First-principles data

DFT-HSE06 run on Tl2BiNpO8 in #65 finished: theoretical least direct gap = 0.66 eV
DFT-r2SCAN run on NaGa(SO4)2 in #12 finished: hole mass (at 14° from [10−1]) = 1.6 m_e, hole mass (along b) = 1.6 m_e, hole mass (at 7° from [101]) = 12 m_e
r2SCAN+rVV10 run on Bi3Te4 in #65 finished: unscreened plasma energy of free electrons = 5.29 eV, least unscreened plasma energy over polarisations = 5.03 eV, lowest plasmon = 1.01 eV, width of clear window above plasmon = 0.00 eV, plasmonic quality −ε1/ε2 at 633 nm = 0.17, sunlight absorbed by an opaque piece = 37 %
r2SCAN+rVV10 run on KEuHgSb in #216 finished: net magnetic moment = 1.75 μB per atom
DFT-r2SCAN run on Y2MgS3 in #139 finished: wavelength (dip in reflectance) = 580 nm, reflectance (dip in reflectance) = 38 %
DFT-r2SCAN run on BaSr5Ca6 in #12 finished: formation energy = 0.02 eV per atom
DFT-r2SCAN run on LaRuRhSi2 in #119 finished: bulk modulus = 131 GPa
r2SCAN+rVV10 run on Ba2Pd3SnSb4 in #115 finished: electrons per atom (filled shells, Sn 5p) = 2.6, electrons per atom (filled shells, Sb 5s) = 1.7, band centre from the Fermi level (filled shells, Sb 5s) = -9.61 eV, electrons per atom (filled shells, Sb 5p) = 3.7, band centre from the Fermi level (filled shells, Sb 5p) = -3.22 eV
DFT-r2SCAN run on Ir2ZnIn in Fm-3m finished: absorption of a small sphere in water (400 to 700 nm) = 18 μm²/μm³, absorption of a small sphere in water (700 to 1350 nm) = 8.1 μm²/μm³
r2SCAN+rVV10 run on MnAl2Te4 in #121 finished: hole mass (in the ab plane) = 0.96 m_e, hole mass (along c) = 1.1 m_e
DFT-r2SCAN run on Ti4Zn3Ga in #47 finished: net magnetic moment = 0.00 μB per atom
r2SCAN+rVV10 shifted to the HSE06 gap run on BaGeSe3 in C2/m finished: refractive index at 589 nm (at 20° from c) = 2.58, refractive index at 589 nm (along b) = 2.80, refractive index at 589 nm (at 22° from a) = 2.85
DFT-r2SCAN run on Cs2ZrF6 in P-3m1 finished: volume = 19.6 Å³ per atom [experimental value: volume = 19.81 Å³/atom (diffraction)]
r2SCAN+U run on Ba4CoNbO8 in #65 finished: mean electron effective mass = 25.00 electron masses
r2SCAN+rVV10 run on C16H28Cl2N4PdS2 in #2 finished: elastic constant (C24) = 1.3 GPa, elastic constant (C25) = -0.7 GPa, elastic constant (C26) = 1.0 GPa, elastic constant (C34) = -2.0 GPa, elastic constant (C35) = -0.3 GPa, elastic constant (C36) = 0.9 GPa
DFT-r2SCAN run on LaFe9Si4 in #140 finished: formation energy = -0.29 eV per atom